Simulation summary

[LDA] Cd2I3Cl, atomically thin sheet: conduction band minimum below the vacuum level = 4.26 eV
[HSE06@PBE] AlBN2 (11-20) surface [#160], 8.5 Å film: VBM depth below vacuum = 5.96 eV
[PBEsol] Ti2BSn [#194], neutral point defect Ti_i, 32-atom cell: greatest distance moved by any host atom = 0.764 Å
[rVV10] PtSe2O5 [#15]: Voigt–Reuss–Hill shear modulus = 18.04 GPa, E_VRH = 44.52 GPa, Hill-averaged Poisson ratio = 0.234
[LDA] Hf3Zr3N4O6 [Cm], V substituting for Hf (site 3 of 3), 16.7% V: cell spin magnetic moment = 1 μB, largest atomic spin magnetic moment = 0.962 μB
[B3LYP] YTiAl2O6 [R3]: calculated E_gap (HOMO-LUMO) = 2.854 eV, largest atomic spin magnetic moment = 0.854 μB
[HSE06@PBE] ditantalum pentoxide (Ta2O5) [#65]: calculated Eg = 3.98 eV; vs experimental value: Ta2O5 (Amm2): band gap 4.0 eV (powder, diffuse reflectance)
[HSE06] cubic perovskite RbCdF3, K substituting for Rb, 1 in 8: calculated maximum gap around the Fermi energy = 5.207 eV, calculated E_gap (HOMO-LUMO) = 5.207 eV
[r²SCAN] VCr2AlO6 [#146] (remark: not the ground state): magnetic moment = 0.80 Bohr magnetons per atom
[PBEsol] MgZn4CdO6 [#8]: average distance from Zn to its 4 nearest neighbors = 1.977 Å, average distance from Cd to its 4 nearest neighbors = 2.192 Å
[r2SCAN0] Ga4SeS3 [P3m1], Br substituting for Se, under -2.4% of biaxial strain in the (0001) plane, 1 in 4 (remark: doubtful): cell spin magnetic moment = 0.500 μB, largest atomic spin magnetic moment = 0.037 μB
[PBE] Al3P2As [#156], point defect Te_As, 1 in 4: a = 3.966 Å, cell length c = 9.706 Å, mean distance between the dopant and its 4 nearest neighbours = 2.698 Å, volume change per atom = 1.446 %
[PBEsol] BeCdHgSe3 [#156], point defect Au_Hg, 1 in 4 (remark: doubtful: the moment doesn't fit the electron count, so bands are partly filled on this k-mesh): cell spin magnetic moment = 0.555 μB, largest atomic spin magnetic moment = 0.091 μB
[HSE06] SiO2 [P6422]: calculated Eg = 7.36 eV; vs experimental value: SiO2 (amorphous): band gap 8.9 eV (approximate)
[PBE] Cd2SSe [#8]: calculated Eg = 0.62 eV
[WC] HfZrO3Te, neutral point defect Va_O (site 3 of 3) in a sheet, 24-atom cell (remark: doubtful): VBM depth below vacuum = 4.52 eV
[r²SCAN] TlBi2 (11-20) surface [#191], 8.6 Å film (remark: doubtful): near-Fermi-level density of states (DOS, window half-width ≈ 0.2 eV) = 0.465 states/eV per atom
[PBEsol] ZrSi2N4 [#227]: theoretical density = 4.833 g/cm3, mean nearest-neighbour distance = 1.943 Å, a = 8.239 Å, average distance from Zr to its 4 nearest neighbors = 2.027 Å
[LDA] Cu3Zn (11-20) surface [#166], 5.1 Å film: specific surface energy = 1.80 J m⁻²
[r²SCAN] D022 vanadium trialuminide, neutral point defect N_i, 36-atom cell: near-Fermi-level density of states (DOS, window half-width ≈ 0.4 eV) = 0.278 states/eV per atom
[PBEsol] HfAl2Ru3 [P-3m1]: volume = 14.3 Å^3/atom
[PET-OMat-S+D3(BJ) (machine-learned potential)] diantimony tritelluride (Sb2Te3) [#166]: volume = 31.9 Å^3/atom; vs experimental value: volume 31.24 Å³/atom (diffraction)
[LDA] CdTiCl6 [C2], sheet, 1 layer: VBM depth below vacuum = 7.96 eV
[LDA] CsHClF (010) surface [#46], 6.9 Å film: VBM depth below vacuum = 6.86 eV
[rev-vdW-DF2] Sn2AsBr [#31], atomically thin sheet, 1 layer: conduction band minimum below the vacuum level = 4.73 eV
[PBE] SnGe2N4 [#11]: formation energy from the elements = 0.15 eV per atom
[PBE] ZrSi4GeN8 [#82]: theoretical density = 4.192 g/cm3, mean nearest-neighbour distance = 1.777 Å, a = 6.786 Å, cell length c = 6.679 Å, average distance from Ge to its 4 nearest neighbors = 1.917 Å, average distance from Zr to its 4 nearest neighbors = 2.027 Å
[PBEsol] MnGeCl6 [#146], atomically thin sheet, 2 layers: magnetic moment = 0.62 Bohr magnetons per atom
[optB88-vdW] HfZrS4 [#12]: calculated lowest direct bandgap = 0.758 eV
[r²SCAN] delta′-dititanium nitride (110) surface, 10.2 Å film: electron work function = 3.24 eV
[PBEsol] diamond (carbon), (111) facet, 6.2 Å film, hydrogen-capped: calculated Eg = 2.89 eV; vs experimental value: bulk C (diamond, Fd-3m): band gap 5.5 eV (300 K)
[LDA] disodium metasilicate (Na2SiO3) [#36], point defect Cl_O (4-fold site), 1 in 18: a = 10.50 Å, lattice constant b = 6.093 Å, cell length c = 4.930 Å, mean distance between the dopant and its 2 nearest neighbours = 2.264 Å, volume change per atom = 6.818 %